First-principles data

Within GGA-PBEsol, rock-salt PbSe [Fm-3m] is found to have a cell length a of 6.104 Å, a crystal density of 8.359 g/cm3, a mean distance to the closest neighbouring atom of 3.052 Å and an average distance from Se to its 6 nearest neighbors of 3.052 Å. In the lab, it shows a = 6.127 Å (rock salt, 300 K, neutron powder diffraction) and a density of 8.2 g/cm³ (clausthalite).

Within GGA-PBEsol, Cl_O in zirconium(IV) oxide (ZrO2) [P4_2/nmc, No. 137] (1-in-16 replacement) is found to have a cell length a of 3.643 Å, a c-axis lattice parameter of 5.397 Å, a mean dopant-site bond length (CN = 2) of 2.417 Å and a per-atom volume change ΔV/V0 of 7.562 %.

Ta_Hf in tetragonal hafnium(IV) oxide (1-in-8 replacement) was studied in GGA-PBE, where its cell length a equals 3.591 Å, its c-axis lattice parameter equals 5.201 Å and its per-atom volume change ΔV/V0 equals -0.411 %.

ditantalum pentoxide (Ta2O5) [Pbam, No. 55] was studied in GGA-PBEsol, where its cell length a equals 5.699 Å, its cell length b equals 11.96 Å and its c-axis lattice parameter equals 3.572 Å.

Within PBE+D3(BJ), P_Se in 1T-tantalum(IV) selenide (biaxial ε∥ = -2.25% on (0001), 25% P) is found to have a cell length a of 3.361 Å, a c-axis lattice parameter of 5.970 Å, a mean dopant-site bond length (CN = 3) of 2.467 Å and a per-atom volume change ΔV/V0 of -4.125 %.

A (10-10) thin film of niobium hemicarbide (Nb2C) (slab thickness of about 11 Å) was studied in GGA-PBE, where its cell length a equals 3.136 Å, its cell length b equals 4.986 Å, its mean distance to the closest neighbouring atom equals 2.161 Å and its thickness between the outermost atoms equals 9.462 Å.

Bi4Sb2STe8 [P-1] was studied in r2SCAN+rVV10, where its cell length a equals 4.305 Å, its cell length b equals 10.69 Å and its c-axis lattice parameter equals 11.39 Å.

CoFe [Cmmm] was studied in GGA-PBEsol, where its cell length a equals 2.783 Å, its cell length b equals 3.982 Å, its c-axis lattice parameter equals 3.943 Å, its crystal density equals 8.725 g/cm3, its mean distance to the closest neighbouring atom equals 2.413 Å and its minimum distance between any two atoms equals 2.413 Å. When CoFe (wairauite, Pm-3m) is measured, the density is 8.2 g/cm³.

Within GGA-PBEsol, S phase (Al2CuMg) is found to have a cell length a of 3.961 Å, a cell length b of 9.243 Å and a c-axis lattice parameter of 7.076 Å. As measured, it has a = 4.012, b = 9.265, c = 7.124 Å (diffraction, on the paper's own axes).

Ge_Al in AlInS3 [R32, No. 155] (1-in-6 replacement) was studied in GGA-PBEsol, where its cell length a equals 6.338 Å, its c-axis lattice parameter equals 16.97 Å, its mean dopant-site bond length (CN = 6) equals 2.537 Å and its per-atom volume change ΔV/V0 equals 1.259 %.

Fe2S3O12 [R-3] was studied in GGA-PBEsol, where its cell length a equals 8.281 Å and its c-axis lattice parameter equals 22.38 Å. When it is measured, a = 8.232, c = 22.17 Å (X-ray powder diffraction).

As_Se in pyrite-type palladium diselenide (As doping level: 6.25%) was studied in DFT-LDA, where its cell length a equals 6.099 Å, its mean dopant-site bond length (CN = 4) equals 2.495 Å and its per-atom volume change ΔV/V0 equals -0.202 %.

N4NbZr3 [Cmmm, No. 65] was studied in GGA-PBEsol, where its cell length a equals 6.381 Å, its cell length b equals 9.011 Å and its c-axis lattice parameter equals 3.184 Å.

ordered In0.5Al0.5O [P6_3/mmc, No. 194] was studied in GGA-PBEsol, where its cell length a equals 2.900 Å and its c-axis lattice parameter equals 12.87 Å.

Within GGA-PBE, AlN3Sc2 [Immm, No. 71] is found to have a cell length a of 3.085 Å, a cell length b of 4.466 Å and a c-axis lattice parameter of 9.237 Å.

ordered Sn0.5Ge0.5O2 [P-42_1m, No. 113] was studied in GGA-PBEsol, where its cell length a equals 4.599 Å, its c-axis lattice parameter equals 6.117 Å, its crystal density equals 6.556 g/cm3, its mean distance to the closest neighbouring atom equals 1.927 Å and its minimum distance between any two atoms equals 1.903 Å.